A15 Mo3Ga: calculated and measured properties

### Formation energy
| source | value | notes |
|---|---|---|
| MACE-MPA-0 (a learned potential that was trained on PBE), at its own relaxed structure and not DFT's | -0.172 eV/atom | calculated |
| HSE06+D3 | -0.224 eV/atom | calculated |
| optB86b-vdW | -0.161 eV/atom | calculated |
| DFT-PBE | -0.162 eV/atom | calculated |
| PET-MAD (a learned potential that was trained on r2SCAN), at its own relaxed structure and not DFT's | -0.18 eV/atom | calculated |
| DFT-PBEsol | -0.197 eV/atom | calculated |
| SCAN | -0.197 eV/atom | calculated |
| DFT-HSE06 | -0.179 eV/atom | calculated |
| PBE0 | -0.188 eV/atom | calculated |
| revPBE+D3 | -0.212 eV/atom | calculated |
| LAK | -0.177 eV/atom | calculated |
| OFR2 | -0.173 eV/atom | calculated |
| SevenNet-l3i5 (machine-learned potential) | -0.204 eV/atom | calculated |
| DFT (LDA) | -0.211 eV/atom | calculated |
| experiment | -66.4 kJ/mol, or -0.172 eV/atom | formation enthalpy, powder, high-temperature direct synthesis calorimetry |

### Band gap
| source | value | notes |
|---|---|---|
| rSCAN | 0.00 eV | calculated |
| PW91 | 0.00 eV | calculated |
| DFT-r2SCAN | 0.00 eV | calculated |
| WC | 0.00 eV | calculated |
| DFT-PBE | 0.00 eV | calculated |
| r2SCAN+SOC | 0.00 eV | calculated |
| DFT-PBEsol | 0.00 eV | calculated |
| PBEsol+SOC | 0.00 eV | calculated |
| TM | 0.00 eV | calculated |
| DFT-HSE06 | 0.00 eV | calculated |
| SCAN | 0.00 eV | calculated |
| vdW-DF2 | 0.00 eV | calculated |
| LAK | 0.00 eV | calculated |
| DFT (LDA) | 0.00 eV | calculated |
| experiment | 0 eV | a metal, no gap |

### Lattice constant a
| source | value | notes |
|---|---|---|
| DFT-PBE | 4.964 Å | calculated |
| r2SCAN+D4 | 4.927 Å | calculated |
| vdW-DF2 | 5.074 Å | calculated |
| DFT-r2SCAN | 4.942 Å | calculated |
| DFT-HSE06 | 4.908 Å | calculated |
| revPBE+D3 | 4.888 Å | calculated |
| revTPSS | 4.921 Å | calculated |
| vdW-DF-cx | 4.922 Å | calculated |
| HSEsol | 4.883 Å | calculated |
| DFT (LDA) | 4.879 Å | calculated |
| HSE06+D3 | 4.853 Å | calculated |
| r2SCAN+rVV10 | 4.927 Å | calculated |
| PBE0 | 4.916 Å | calculated |
| DFT-PBEsol | 4.914 Å | calculated |
| experiment | 4.943 Å | β-W type |
| experiment | 4.939 Å | 65 K, diffraction |
| experiment | 4.944 Å | A15 |